{"compound": "Hf1 N3 Sc2", "space_group": "C2/m, #12", "method": "r2SCAN+rVV10", "incompressibility [GPa]": 238}
{"compound": "CuZn2GaTe4", "space_group": "I-42m", "system": "(102) surface", "method": "r2SCAN+rVV10", "surface energy σ [J m⁻²]": 0.49}
{"compound": "USb2O6", "space_group": "C2/m", "method": "DD-RSH-CAM with spin-orbit coupling", "computed E_gap [eV]": 3.46}
{"compound": "Ga2 Pb1 Se2 Te2", "space_group": "Pccn, #56", "system": "no spin", "method": "HSEsol", "cell volume per atom [Å³/atom]": 28.7}
{"compound": "Al2 Fe3 Y1", "space_group": "Cmmm, #65", "method": "r2SCAN, from the Fermi surface", "mean free-carrier plasma frequency ω_pl [eV]": 4.43}
{"compound": "As1 C15 Mg32", "space_group": "Im3̄m, #229", "method": "r2SCANh", "computed E_gap [eV]": 0.00}
{"compound": "GeO", "space_group": "P4/nmm", "method": "r2SCAN+rVV10", "density ρ [g cm⁻³]": 5.40, "decomposition energy (negative if stable) [meV/atom]": 295, "cohesive energy per atom [eV/atom]": 4.59}
{"compound": "Co7 Fe1", "space_group": "Im3̄m, #229", "method": "r2SCAN", "G [GPa]": 108, "modulus of elasticity in tension [GPa]": 275}
{"compound": "B4 O11 Sc2 Sr2", "space_group": "P1̄, #2", "method": "r2SCAN", "cell volume per atom [Å³/atom]": 11.6, "experiment": "volume 11.60 Å³/atom (diffraction)"}
{"compound": "Mn₃GaN (manganese gallium nitride)", "space_group": "Pm3̄m, #221", "method": "r2SCAN", "max. atomic moment [Bohr magnetons]": 3.14, "saturation magnetization [T]": 0.64, "unsigned degree of spin polarisation at E_F [%]": 14, "min(E_non-FM) − E_FM [meV per magnetic atom]": -108, "experiment": "ordered moment 2.34 μB (cubic, for Mn, 4.2 K)"}
{"compound": "Ag16 Se32 Si7 Zn8 Zr1", "space_group": "I4̄, #82", "system": "(100) facet", "method": "r2SCAN", "remark": "perhaps lowered by a distortion", "surface energy σ [J m⁻²]": 0.82}
{"compound": "Al3 La2", "space_group": "Cmce, #64", "method": "r2SCAN", "cell volume per atom [Å³/atom]": 25.6}
{"compound": "MnSiF₆ (manganese hexafluorosilicate)", "space_group": "R3̄, #148", "method": "r2SCAN", "incompressibility [GPa]": 27}
{"compound": "Mo1 N1 Ta1", "space_group": "P4/nmm, #129", "system": "(001) facet, slab: large", "method": "RPBE", "E_ad of H using RPBE [eV]": -0.28, "RPBE E_ad(OH) [eV]": -0.87, "difference in adsorption energy (H minus OH) calculated with the RPBE functional [eV]": 0.59}
{"compound": "Ca1 Cd4 O5", "space_group": "P6̄m2, #187", "method": "r2SCAN", "ΔE_f [eV/atom]": -1.59}
{"compound": "TiPtZn2", "space_group": "F-43m", "method": "r2SCAN", "G [GPa]": 33, "modulus of elasticity in tension [GPa]": 93}
{"compound": "Cu1 Hf15 O32", "space_group": "P1, #1", "method": "r2SCAN", "cell volume per atom [Å³/atom]": 11.1}
{"compound": "Mg2IrAg", "space_group": "P4/mmm", "method": "r2SCAN+rVV10", "cell volume per atom [Å³/atom]": 16.1}
{"compound": "Ga4 Tb1 Ti2", "space_group": "I4/mmm, #139", "system": "H interstitial (Hᵢ)", "method": "revTPSS", "remark": "4f moments left out", "Δμ_tot of the cell upon incorporation of a single H atom [Bohr magnetons]": 0.00}
{"compound": "Rh5 Si1 V2", "space_group": "Pbam, #55", "method": "r2SCAN", "total magnetic moment per atom [Bohr magnetons per atom]": 0.00}
{"compound": "perovskite KZnF3", "space_group": "Pm-3m", "method": "HSE06", "ΔE_f [eV/atom]": -2.71}
{"compound": "Ge1 I6 Mn2", "space_group": "P3̄1m, #162", "method": "r2SCAN+U+rVV10", "interlayer slip barrier per unit area [meV/Å^2]": 1.12, "energy barrier for interlayer sliding at the more resistant gap if two exist [meV/Å^2]": 1.12}
{"compound": "MnP-type chromium monophosphide", "system": "no spin", "method": "r2SCAN", "cell volume per atom [Å³/atom]": 12.0, "experiment": "CrP (Pnma): volume 12.47 Å³/atom (diffraction)"}
{"compound": "Fe2Al2Se5", "space_group": "Cm", "method": "r2SCAN+U+rVV10", "cell volume per atom [Å³/atom]": 22.4}